DFT results

compound; space group; system; functional; remark; result; expt.
Pb2SSe; No. 123; uniaxial strain ∥ [001]: +2%; DFT-PBE; -; "energy relative to the unstrained structure 3.701 meV/atom; uniaxial normal stress (compression negative) 2.028 GPa"; -
ZnGeI4; -; sheet; DFT-PBEsol; -; lowest optical phonon frequency at Γ (imaginary shown as negative) 39.43 cm-1; -
GaSb (gallium(III) antimonide); -; -; hybrid DFT (HSE06); -; calculated electronic band gap 0.45 eV; band gap 0.67 eV (298 K)
WPt3; No. 139; -; DFT-PBE; -; "unit-cell edge length a 3.919 angstrom; lattice parameter c 8.078 angstrom; ρ_calc 20.59 g/cm^3; mean distance to the closest neighbouring atom 2.771 angstrom; d_min(W–first shell) 2.771 angstrom; longest W–neighbour distance in the first coordination sphere 2.814 angstrom"; -
NiAl4; C2/m; at 10 GPa; rev-vdW-DF2; -; calculated electronic band gap 0.00 eV; -
In2TeS; No. 11; -; SCAN; doubtful: it includes the strain energy of another functional's geometry; formation energy -0.40 eV per atom; -
antifluorite dilithium selenide; No. 225; (110) in-plane biaxial strain of +1%; DFT-PBE; -; "energy relative to the unstrained structure 0.729 meV/atom; average of the two in-plane principal stresses (tension taken as positive) 0.751 GPa"; -
zincblende hafnium(IV) carbide; -; -; PET-OMAD-S (machine-learned potential); -; V/N 15.6 Å³/atom; -
HfZrS2Se2; No. 164; uniaxial strain ∥ [1-100]: +3%; DFT (LDA); without LO-TO splitting; highest optical phonon frequency at Γ 323 cm-1; -
CrFeB8; No. 10; (001) in-plane biaxial strain of -2.4%; DFT-PBEsol; -; "longest B–neighbour distance in the first coordination sphere 2.190 angstrom; out-of-plane strain ε⊥ for the (001) orientation 0.687 %"; -
HfNbTi2O8; No. 35; sheared by +3% between the [100] and [001] axes; DFT-PBEsol; -; total magnetic moment per atom 0.07 μB per atom; -
Ag5CuGaSn; Pmm2; at 5 GPa; DFT-PBE; -; "unit-cell edge length a 4.613 angstrom; unit-cell edge length b 5.844 angstrom; lattice parameter c 4.997 angstrom; ρ_calc 9.755 g/cm^3; mean distance to the closest neighbouring atom 2.798 angstrom; d_min(Ag–first shell) 2.765 angstrom"; -
WMo; Cmmm; -; PET-OMat-S (machine-learned potential); -; structural energy difference relative to the P21/m form 0.91 meV/atom; -
W3MoS6Se2; Imm2; -; GFN1-xTB (tight binding); -; V/N 17.6 Å³/atom; -
SrZnOS; R3m; at 4 GPa; DFT-PBEsol; -; calculated Eg (direct) 2.094 eV; -
Ti4CN3; No. 221; -; DFT-PBEsol; -; density of electronic states g(E) within roughly 0.2 eV on either side of the Fermi level 0.364 states/eV per atom; -
Sr2CoWO6 (strontium cobalt tungstate); No. 87; -; DFT (LDA); -; maximum atom-resolved spin moment 0.916 μ_B; Sr2CoWO6 (P21/c): ordered moment 2.35 μB (powder, for Co, 4 K, neutron diffraction)
NaI3; No. 139; -; vdW-DF; doubtful; density of electronic states g(E) within roughly 0.2 eV on either side of the Fermi level 0.621 states/eV per atom; -
monoclinic cobalt monogermanide; -; (001) in-plane biaxial strain of +3%; DFT-PBEsol; -; density of electronic states g(E) within roughly 0.2 eV on either side of the Fermi level 0.690 states/eV per atom; -
MoSSe; P-6m2; +6.75% shear strain between [11-20] and [1-100]; SevenNet-0+D3(BJ) (machine-learned potential); -; "energy relative to the unstrained structure 10.36 meV/atom; shear stress 2.658 GPa"; -
SiC7; No. 215; -; PET-OMAD-S+D3(BJ) (machine-learned potential); -; formation energy 0.40 eV per atom; -
Rb5PH2; P4/mmm; -; vdW-DF-cx; -; calculated electronic band gap 0.37 eV; -
Si5C3; No. 215; (001) in-plane biaxial strain of -1.5%; PET-OMat-S (machine-learned potential); -; "energy relative to the unstrained structure 5.611 meV/atom; average of the two in-plane principal stresses (tension taken as positive) -4.806 GPa"; -
Fe4Ir2PtNi; No. 12; -; LAK; doubtful: it includes the strain energy of another functional's geometry; formation energy -0.18 eV per atom; -
CsKCl2; No. 166; at 2 GPa; DFT-PBEsol; -; calculated Eg (direct) 5.176 eV; -
rutile TiO2; P42/mnm; -0.75% biaxial strain in the (100) plane; DFT-PBE; -; "lattice parameter c 2.942 angstrom; ρ_calc 4.175 g/cm^3; mean distance to the closest neighbouring atom 1.951 angstrom; d_min(O–first shell) 1.951 angstrom; longest O–neighbour distance in the first coordination sphere 2.004 angstrom; out-of-plane strain ε⊥ for the (100) orientation 0.922 %"; unstrained TiO2 (rutile, P42/mnm): a = 4.594, c = 2.962 Å, density 4.2 g/cm³ (293 K)
NaCu3Ru2S6; No. 12; -; rev-vdW-DF2; -; V/N 19.8 Å³/atom; -
Ti3Cu2Al2; I4mm; -; EAM (force field); -; "polycrystalline shear modulus in the Voigt-Reuss-Hill approximation 29.43 GPa; polycrystalline Young's modulus (Hill) 78.08 GPa; elastic constant C11 136.7 GPa; elastic constant C12 43.49 GPa; elastic constant C13 68.05 GPa; elastic constant C33 72.36 GPa"; -
ZrZnP; No. 189; -; DFT-PBEsol; -; V/N 15.6 Å³/atom; -
MnSe (manganese monoselenide); No. 166; (11-20) plane strained biaxially by +2%, remaining dimensions unchanged; DFT-PBEsol; -; "hole conductivity effective mass (directional harmonic mean) 0.200 m_0; max. Γ phonon freq. (computed cell) 165.4 cm-1; maximum atom-resolved spin moment 4.120 μ_B; energy relative to the unstrained structure 7.759 meV/atom; average of the two in-plane principal stresses (tension taken as positive) 3.208 GPa"; -
CaMnSSe; No. 8; uniaxial strain ∥ [100]: +1.6%; DFT-PBE; -; calculated electronic band gap 0.76 eV; -
Ta2O5 (ditantalum pentoxide); No. 59; uniaxial strain ∥ [001]: -1.5%; DFT-PBE; -; "longest Ta–neighbour distance in the first coordination sphere 2.230 angstrom; mean transverse strain ε_trans 0.184 %"; -